Computed values

Na6WN4 (space group P42/nmc)
functional: HSE
calculated VBM–CBM gap: 2.5 eV

Er2Ge7Rh12 (space group P-6)
functional: r²SCAN
remark: 4f levels left out
calculated VBM–CBM gap: 0.0 eV

CaCl40Tl24Zn7 (space group I-4m2)
functional: HSEsol
calculated VBM–CBM gap: 3.9 eV

thortveitite-type O7Si2Y2
functional: HSE
calculated VBM–CBM gap: 6.6 eV

LaCuSe2 (space group P21/c)
functional: HSE
calculated VBM–CBM gap: 1.7 eV

GaInO4Zn (space group Imma)
functional: HSE
calculated VBM–CBM gap: 3.4 eV
observed: GaInO4Zn (R-3m): band gap 3.27 eV (powder, optical gap)

wurtzite-kesterite Ag2S4SiZn
functional: an optimally tuned hybrid with spin-orbit coupling
calculated VBM–CBM gap: 3.5 eV
observed: optical gap 3.28 eV

Ag15Ga16KS8Se24 (space group P1)
functional: HSE
calculated VBM–CBM gap: 1.6 eV

HgCd4S5 (space group R3m), start: r²SCAN
functional: GW (G0W0 from r2SCAN)
calculated VBM–CBM gap: 1.7 eV

N3TlY4 (space group P6_3/mmc)
functional: r²SCAN
calculated VBM–CBM gap: 0.0 eV

skippenite (Bi2Se2Te)
functional: G0W0 with spin-orbit coupling
calculated VBM–CBM gap: 0.2 eV
observed: Bi2Se2Te (alloy, R-3m): band gap 0.25 eV (ARPES at 10-80 K)

O7Sc3W (space group C222_1)
functional: r²SCAN
calculated VBM–CBM gap: 0.5 eV

Ti15WO32 (space group P-4m2)
functional: r2SCANh
calculated VBM–CBM gap: 0.0 eV

Al3O7SrY (space group Cmm2)
functional: r²SCAN
calculated VBM–CBM gap: 5.0 eV

In2Te5(I)
functional: HSE
calculated VBM–CBM gap: 1.3 eV

Fe2Li2O12W3 (space group Pbcn)
functional: r²SCAN
calculated VBM–CBM gap: 1.0 eV